Heusler ScPd2Sn (Fm-3m)
functional: DFT (PBEsol)
electron-phonon coupling constant λ: 0.754
electrons' mean free path at 300 K: 3.381 nm
experiment: electron–phonon coupling constant = 0.52 (polycrystal, by McMillan's formula, inverted McMillan formula from Tc and the Debye temperature)

Zr-In-Sn compound ZrInSn2 (#123)
functional: DFT (PBEsol)
resistivity times mean free path, ρλ (mean over directions): 9.538 10⁻¹⁶ Ω m²
resistivity times mean free path, ρλ (in the basal plane): 9.735 10⁻¹⁶ Ω m²
resistivity times mean free path, ρλ (along c): 9.169 10⁻¹⁶ Ω m²
Poisson's ratio (Hill average): 0.374

CuAl2-type NiTa2, +2% biaxial strain in the (100) plane
functional: r2SCAN meta-GGA
lowest optical phonon at the zone centre (negative if imaginary): 79.36 cm⁻¹

CaPbCdO2Cl2 (Cm)
functional: SCAN+rVV10
volume: 20.4 Å³ per atom

In4AlSb4As (Imm2)
functional: r2SCAN+SOC
volume: 32.5 Å³ per atom

Mg3S3SeZn (#160), +0.5% biaxial strain in the (11-20) plane
functional: DFT (PBEsol)
remark: without LO-TO splitting
top optical phonon: 387 cm⁻¹

strontium magnesium selenide (Sr2MgSe3) (#71), on the lattice of Ca2MgSe3
functional: TASK
onset of strong absorption (10 per μm): 4.441 eV
reflectance at 589 nm: 13.92 %
refractive index at 589 nm: 2.191
extinction coefficient at 589 nm: 0.000
refractive index at 193 nm: 2.573
extinction coefficient at 193 nm: 0.902

Ba4BiOP (#107)
functional: HSEsol
calculated smallest direct gap: 1.026 eV
hole mass (harmonic mean over directions): 0.287 m_e
shear modulus (Hill average): 19.72 GPa
Young's modulus (Hill average): 50.61 GPa
elastic constant C11: 65.17 GPa
elastic constant C12: 30.31 GPa

niobium tungsten vanadium carbide (Nb2WVC4) (#156)
functional: HSE06 hybrid DFT
density of states within about 0.2 eV of the Fermi level: 0.539 states/eV per atom

CsF5RbSb (#38)
functional: r2SCAN meta-GGA
mean electronic relative permittivity: 2.360
long-wavelength refractive index (mean over directions): 1.536

zinc tin arsenide (ZnSnAs2) (#160)
functional: r2SCAN meta-GGA
lowest optical phonon at the zone centre (negative if imaginary): 49.29 cm⁻¹

AuNiSbSn (#156)
functional: DFT (PBEsol)
remark: without LO-TO splitting
top optical phonon: 216 cm⁻¹

Y-Ir-Zn compound Y3Ir2Zn (#123), on the lattice of Y3Ir2Au
functional: r2SCAN meta-GGA
Drude plasma energy (mean over directions): 4.237 eV
Drude plasma energy (in the basal plane): 4.544 eV
Drude plasma energy (along c): 3.543 eV
resistivity times mean free path, ρλ (mean over directions): 15.09 10⁻¹⁶ Ω m²
resistivity times mean free path, ρλ (in the basal plane): 13.14 10⁻¹⁶ Ω m²
resistivity times mean free path, ρλ (along c): 21.46 10⁻¹⁶ Ω m²

potassium hafnium iodide (K2HfI6) (#148)
functional: rVV10
elastic constant C13: 10.81 GPa
elastic constant C33: 23.51 GPa
elastic constant C44: 2.49 GPa
Poisson's ratio (Hill average): 0.421

TiPdZn2 (F-43m)
functional: r2SCAN meta-GGA
volume: 14.5 Å³ per atom

CaIn3 (Pm-3m)
functional: PBEsol+D3(BJ)
volume: 23.4 Å³ per atom